Calculated properties

Pb8Zr7SnO24 (Pm-3m); r2SCANh; calculated bandgap energy 3.55 eV
AlB2-type MnB2 (P6/mmm), (0001) surface; DFT (r2SCAN) (remark: on (0001), O next to Mn, H to B); E_ads(dissociated H2O, adjacent fragments, r2SCAN) -1.38 eV
copper aluminate spinel; DFT (r2SCAN); crystallographic density D_x 4.57 g/cm3; energy relative to competing phases 74 meV atom⁻¹; cohesive energy E_c 5.72 eV per atom; vs measured: density = 4.6 g/cm³ (spinel, X-ray density)
orthorhombic TaNbO5 (Pnma, #62); hybrid DFT (HSE06); calculated min. direct gap 3.94 eV; calculated electronic band gap E_g with SOC included 3.93 eV
orthorhombic ZrSnTe4 (Cmc2_1, #36), (0 1 0) facet; r2SCAN+rVV10; ionization potential 4.72 eV
cubic V6FeAl (Pm-3, #200), (3 1 2) facet; DFT (r2SCAN); γ_surf 2.73 J/m^2
tetragonal Sm2ErGa2 (P4/mbm, #127), (1 1 1) facet; DFT (r2SCAN); γ_surf 1.26 J/m^2
hexagonal KZnSb (P6_3/mmc, #194); DFT (r2SCAN); magnetic moment 0.00 μB per atom
YZrMn4Ge4 (P4/mmm); DFT (r2SCAN); elongation of the crystal's equilibrium form 1; equilibrium morphology flatness 1.31; ⟨γ⟩_Wulff 1.04 J/m^2; energy of formation for a particle 5 nanometres in size -0.333 eV per atom
monoclinic AuSbTe (C2/c, #15), (1 1 0) facet, slab: large; r2SCAN+rVV10; adsorption energy of H from the exchange-correlation functional chosen for this run 0.45 eV; adsorption energy of Cl from the exchange-correlation functional chosen for this run -0.16 eV; E_ads(H) − E_ads(Cl) with the functional used in this run 0.60 eV
pyrite-type platinum pernitride; derived from a search for surface states (r2SCAN) (remark: a learned potential puts a cut that couldn't be used 0.27 J/m² lower); semi-local surface gap normalised to the bulk value, E_g,surf/E_g,bulk 0.00 %
HgReO4 (P21/c); r2SCAN+rVV10; formation energy per atom -1.43 eV per atom
Tl2F3 (C2/m); DFT (r2SCAN); crystallographic density D_x 7.80 g/cm3; energy relative to competing phases 59 meV atom⁻¹; cohesive energy E_c 3.28 eV per atom
Ag16Ge7RuO24 (P1), (110) surface; DFT (r2SCAN); γ_surf 0.77 J/m^2
cubic TiVTc2 (Fm-3m, #225), (2 1 1) facet; DFT (r2SCAN); γ_surf 3.09 J/m^2
johannsenite (CaMnSi2O6), (2 2 -1) facet; r2SCAN+U; γ_surf 1.09 J/m^2
orthorhombic tin tungstate (Pnna, #52), copper interstitial; the study of a defect (r2SCAN, against HSE06's band edges); defect formation energy (DFE) with E_F at the center of the band gap, under defect-favoring growth conditions 0.84 eV; interstitial formation energy at mid-gap (elemental reference) 0.84 eV
tetragonal Fe2NiB (I-4, #82); DFT (r2SCAN); maximum local moment m_max 2.68 μ_B; saturation magnetisation μ_0M_s 1.67 T; Fermi-level spin polarization magnitude 52 %; FM stabilisation energy against the most favourable competing order 78 meV per magnetic atom
tetragonal MgCd2ZnTe4 (I-4, #82); r2SCANh; mean atomic volume 33.1 Å³/atom
spinel Sn3N4 (Fd-3m); hybrid DFT (HSE06); calculated bandgap energy 1.77 eV; vs measured: band gap = 1.6 eV (γ, spinel, direct, approximate)
cubic Y12Ni6Tl (Im-3, #204); DFT (r2SCAN); crystallographic density D_x 5.85 g/cm3; energy relative to competing phases -8 meV atom⁻¹; cohesive energy E_c 4.51 eV per atom; total density of states (TDOS) at E_F 0.86 per eV per atom
Ni3Sb (Pmmn); DFT (r2SCAN); mean atomic volume 12.5 Å³/atom; vs measured: volume = 13.02 Å³/atom (diffraction)
hexagonal Gd3Pd2In3 (P-62m, #189); DFT (r2SCAN); formation energy per atom -0.76 eV per atom
Pb2SiO6 (C2/c); DFT (r2SCAN); crystallographic density D_x 7.57 g/cm3; energy relative to competing phases 170 meV atom⁻¹; cohesive energy E_c 4.52 eV per atom
monoclinic Pd5Pt5In2 (C2/m, #12), (3 1 1) facet; DFT (r2SCAN); work function 5.12 eV
SrBe(PO4)F (P21/c); r2SCAN+rVV10; crystallographic density D_x 3.67 g/cm3; energy relative to competing phases -2 meV atom⁻¹; cohesive energy E_c 5.90 eV per atom
Ruddlesden-Popper strontium orthotitanate, (0 0 1) facet; r2SCAN+U+rVV10; semilocal EA 1.53 eV; semilocal ionization energy 4.15 eV
rhombohedral Pt15Sc16RuO56 (R-3m, #166); hybrid DFT (HSE06); calculated bandgap energy 2.64 eV
AgCuGa2Te2Se2 (C2); HSE06 with spin-orbit coupling where it matters, averaged at 300 K, over all directions; HSE06 mean hole effective mass m_h* 0.42 m0
monoclinic Y15FeO16(O2)8 (Cm, #8); r2SCAN, under hydrostatic pressure; bulk modulus from hydrostatic compression 152 GPa
Sb2Te3 (R-3m), Pb on Sb's site; the study of a defect (r2SCAN+rVV10, against HSE06's band edges); defect formation energy (DFE) with E_F at the center of the band gap, under defect-favoring growth conditions -0.15 eV; formation energy of the defect on its preferred site (Fermi level at midgap, most favourable chemical potentials) -0.15 eV
ScInS3 (P3m1); optB86b-vdW; crystallographic density D_x 3.64 g/cm3; energy relative to competing phases 47 meV atom⁻¹